First-principles data

At the SevenNet-l3i5 (machine-learned potential) level, HfTe in Pnma, No. 62 shows a mean atomic volume of 24.1 Å^3/atom.
At the TPSS level, TiRuAgPt in Pmmm, No. 47 shows a near-Fermi-level density of states (DOS, window half-width ≈ 0.2 eV) of 0.884 states/eV per atom and a Fermi velocity averaged over the Fermi surface of 2.813 10⁵ m/s.
At the PBEsol level, OsTlCl6 in R-3m, No. 166 shows a B0 of 13 GPa.
At the rVV10 level, SnZr3STe7 in P3m1, No. 156 shows a near-Fermi-level density of states (DOS, window half-width ≈ 0.4 eV) of 0.401 states/eV per atom, a modulus of rigidity (Hill average) of 13.93 GPa, a Young's modulus E in the Hill approximation of 36.04 GPa, an elastic constant C11 of 69.78 GPa, an elastic constant C12 of 21.79 GPa and an elastic constant C13 of 15.28 GPa.
According to PET-OMat-S (machine-learned potential), SnPbGe2Si8 in P1, No. 1 (+1.2% biaxial strain in the (010) plane) has a strain energy of 2.753 meV atom⁻¹ and a mean in-plane stress σ∥ (positive = tensile) of 1.590 GPa.
According to SCAN, NiZnSi in P42/mmc, No. 131 has an enthalpy of formation of -0.15 eV per atom.
At the PBEsol level, Mg3ZnS3Te in Pm, No. 6 shows a vt (polycrystal) of 2.369 km s⁻¹ and a Debye characteristic temperature from elastic data of 275.3 K.
According to HSE06, inverse Heusler Fe2NiSi has a magnetic moment of 1.50 μ_B/atom. Experimentally, Fe2NiSi (F-43m) has a saturation moment per atom of 1.025 μB (inverse Heusler, Hg2CuTi type, SQUID magnetometry).
According to optB86b-vdW+U, LaMnSbO6 in P312 (-3% biaxial strain in the (10-10) plane) has a magnetic moment of 0.33 μ_B/atom.
According to PBEsol, CaAgBiO4 in I-4, No. 82 (remark: without LO-TO splitting) has an ω_max(Γ) of 590 cm-1.
According to PET-MAD-S 1.6+D3(BJ) (machine-learned potential), CaZn3SeTe3 in R3m, No. 160 (remark: without LO-TO splitting) has an ω_max(Γ) of 235 cm-1.
According to SevenNet-l3i5 (machine-learned potential), NiRhCu8 in P2/m, No. 10 has an enthalpy of formation of 0.01 eV per atom.
According to r2SCAN, Ta2NbTiN4 in Pmm2 has a dimensionless electron–phonon coupling λel-ph of 0.353 and an average distance an electron travels between collisions at room temperature of 4.961 nm.
At the rVV10 level, tetradymite-type Sb2SeTe2 in R-3m, No. 166 (+4.5% shear strain between [1-100] and [0001]) (remark: without LO-TO splitting) shows an ω_max(Γ) of 168 cm-1. As measured, unstrained Sb2SeTe2 (rhombohedral tetradymite-type, R-3m) has a highest zone-centre phonon of 168 cm⁻¹ (300 K, polarised micro-Raman).
According to r2SCAN, NiCo2In3 in P4/mmm, No. 123 (remark: doubtful; without LO-TO splitting) has an ω_max(Γ) of 196 cm-1.
According to PET-OMAD-S (machine-learned potential), TaTi3C2N2 in P3m1 has an enthalpy of formation of -1.02 eV per atom.